Computed values

Formula  Space group  Case  expt.  Functional  Remark  Result
Li2WO4-IV  C2/c  -  Li2WO4 (trigonal, R-3): formation enthalpy -1604 kJ/mol, or -2.375 eV/atom  r2SCAN  -  formation energy -2.42 eV/atom
AgMg2InTe4  I-4  -  -  DD-r²SCANH with spin-orbit coupling  -  calculated band gap 2.14 eV
Tl3BO3  P63/m  -  -  HSEsol  -  magnetic moment 0.00 μB/atom
RePO4F  P-1, #2  -  -  r²SCAN+rVV10  -  calculated band gap 1.43 eV
VO2  P63/mmc  -  VO2 (P21/c): volume 9.84 Å³/atom (diffraction)  r²SCAN+U  -  volume 28.3 Å³/atom
AgTiF5  C2  -  -  r2SCAN  -  magnetic moment 0.00 μB/atom
Cs2TiVF6  C2/m  -  -  r²SCAN+U  the magnetic order is undecided  magnetic moment 0.10 μB/atom
Lu6CsSbS11  Pm, #6  gap: HSE06, wavelength: 589, thickness: 500  -  an independent-particle absorption spectrum (r²SCAN+rVV10, shifted to HSE06's gap)  -  calculated height of the onset of absorption above the band gap 0.09 eV; spread of the onset of absorption between polarisations 0.47 eV; absorption coefficient at 589 nm 0.00 per μm; limiting solar efficiency of a film 500 nm thick 16.0 %; refractive index at 589 nm 2.73; birefringence at 589 nm 0.078